DFT results

DFT (PBEsol) gives a two-dimensional crystal of Hf2Zr2Te4SSe3 a work function of 5.02 eV.

SevenNet-l3i5 (machine-learned potential) predicts that the (11-20) surface of alpha-LiGaO2 [R-3m] (4.3 Å film) has a surface energy of 1.47 J/m2.

DFT (r2SCAN) predicts that trigonal NbWCN (11-20) [P3m1, #156] (8.7 Å thick layer) has a density of states within about 0.2 eV of the Fermi level of 0.488 states/eV per atom.

TPSS gives rhombohedral GaAl4Sb5 [R3m, #160] a theoretical band gap of 0.77 eV. Experiment gives Al0.8Ga0.2Sb (alloy, F-43m) a band gap of 1.49 eV (300 K, cast ingot, p-type 8.6e17 to 2.8e18 cm-3, optical).

PET-OMat-S (machine-learned potential) predicts that hexagonal Pt2Si3 (0001) [P6_3/mmc, #194] (18.1 Å thick layer) has a surface energy of 1.05 J/m2.

PBE0@PBE predicts that a two-dimensional crystal of rhombohedral InGaSSe [R3m, #160] (thickness of 4 layers) has a theoretical band gap of 2.08 eV.

DFT (LDA) predicts that rhombohedral Ga2TeSe [R3m, #160] (remark: doubtful: it includes the strain energy of another functional's geometry) has a formation energy of -0.41 eV/atom.

LAK gives a two-dimensional crystal of rhombohedral Sb2Se2Te [R3m, #160] (thickness of 3 layers) (remark: doubtful) an ionization energy of 5.37 eV.

r2SCAN+rVV10 gives a neutral Te-on-Sb antisite in a sheet of BiSbTe3 (20-atom supercell) (remark: doubtful) a work function of 4.62 eV.

SCC-DFTB (tight binding) predicts that hcp silver (0001) (12.1 Å thick layer) has a density of states within about 0.2 eV of the Fermi level of 0.364 states/eV per atom.

DFT (LDA) predicts that pyrite-type palladium diantimonide has a density of states within about 0.4 eV of the Fermi level of 0.340 states/eV per atom.

DFT (PBE) predicts that HfTiO4 [P2/c] (remark: doubtful: it includes the strain energy of another functional's geometry) has a formation energy of -3.29 eV/atom. When HfTiO4 (orthorhombic alpha-PbO2 type, disordered, Pbcn) is measured, the formation enthalpy is -2034 kJ/mol (powder, 298 K, oxide-melt solution calorimetry with tabulated oxide enthalpies).

PBE+D3(BJ) predicts that Ta2Se3S [P3m1] (remark: doubtful: the cell and its end members may not have kept one structure) has an energy of mixing from TaSe2 and TaS2 in the P-3m1 structure of 3.558 meV/atom.

DFT (LDA) predicts that the (001) surface of C54 TiSi2 [Fddd] (4.3 Å film) (remark: doubtful: it includes the strain energy of another functional's geometry) has a surface energy of 2.15 J/m2.

DFT (PBE) predicts that triclinic Rb3Ag2AuC6N6 [P-1, #2] has a mean electron effective mass of 0.87 m_e.

DFT (r2SCAN) gives WMoO6 [Imma] a formation energy of -2.19 eV/atom.

SevenNet-l3i5 (machine-learned potential) predicts that W-site vanadium (site 1 of 2) in orthorhombic TaW2ReSe8 [Pmm2, #25] (sublattice concentration 1/4) (remark: doubtful: it includes the strain energy of another functional's geometry) has a substitution energy of -0.53 eV.

PBE+D3(BJ) gives SrZn2PSb [P3m1] a density of states within about 0.4 eV of the Fermi level of 0.070 states/eV per atom.

DFT (LDA) gives hexagonal ZrFe6Si6 [P6/mmm, #191] (remark: not the ground state) a density of states within about 0.4 eV of the Fermi level of 0.943 states/eV per atom, a spin polarisation near the Fermi level of -42.93 % and a largest spin moment on one atom of 1.037 μB.

PET-OMAD-S+D3(BJ) (machine-learned potential) predicts that ferroelectric lithium niobate (11-20) [R3c, #161] (10.4 Å thick layer) has a surface energy of 1.53 J/m2.

AM05 gives alpha-MoSi2 [I4/mmm] (remark: doubtful: it includes the strain energy of another functional's geometry) a formation energy of -0.66 eV/atom. As measured, MoSi2 (I4/mmm) has a formation enthalpy of -31.48 kcal/mol (298 K).

DFT (PBEsol) predicts that the (0001) surface of Mo3TlTe3 [P63/m] (9.1 Å film) has an electron affinity of 4.36 eV.

DFT (LDA) predicts that substitutional In in cubic nickel [Fm-3m, #225] (x_In = 3.7%) (remark: doubtful) has a net spin moment of the cell of 14.86 μB.

rev-vdW-DF2 gives a neutral S vacancy in PdSeS [P21/c] (24-atom cell, from the pure elements) a formation energy of 2.12 eV.